First-principles data

r2SCAN meta-GGA run on cubic Sr2Si [Fm-3m] finished: volume per atom = 37.0 Å^3/atom [measured: Sr2Si (Pnma): volume 33.35 Å³/atom (diffraction)]
r2SCAN meta-GGA run on LaCu2Ge2 [I4/mmm] finished: volume per atom = 18.1 Å^3/atom
DFT-LDA run on Y3Sb2Se [C2/m] finished: volume per atom = 26.2 Å^3/atom
PET-OMAD-S (machine-learned potential) run on SrPtGa [P-6m2] finished: volume per atom = 23.6 Å^3/atom
HISS run on YScPdCu [F-43m] finished: volume per atom = 19.6 Å^3/atom
optB88-vdW run on Nb2WCN2 [Amm2] finished: volume per atom = 10.9 Å^3/atom
PET-OMat-S (machine-learned potential) run on Pt3Au6ZnHg2 [Cmm2] finished: volume per atom = 17.7 Å^3/atom
DFT (PBEsol) run on K2NaYI6 [R3] finished: volume per atom = 42.1 Å^3/atom
r2SCAN meta-GGA run on Rb2AgAlI6 [Fm-3m] finished: volume per atom = 38.9 Å^3/atom
HSE06 hybrid DFT run on NiAuPb2 [P-3m1] finished: volume per atom = 21.7 Å^3/atom
PET-OMat-S (machine-learned potential) run on BaIr2Cu [R3m], -1.2% biaxial strain in the (0001) plane finished: volume per atom = 22.8 Å^3/atom
DFT (PBEsol) run on Mg2ZnC3N6 [C2/m], under an applied pressure of 16 GPa finished: volume per atom = 9.2 Å^3/atom
PET-MAD-S 1.6 (machine-learned potential) run on Nb2W5 [R-3m], under biaxial strain of -0.5% in the (0001) plane finished: volume per atom = 16.4 Å^3/atom
r2SCAN meta-GGA run on ScZrNi4Al2 [P-6m2] finished: volume per atom = 14.4 Å^3/atom
r2SCAN meta-GGA run on ordered Na0.75Li0.25Cl0.5I0.5 [C2] finished: volume per atom = 33.2 Å^3/atom
DFT (PBEsol) run on ScAgO2 [P63/mmc], under biaxial strain of +1% in the (0001) plane finished: volume per atom = 13.7 Å^3/atom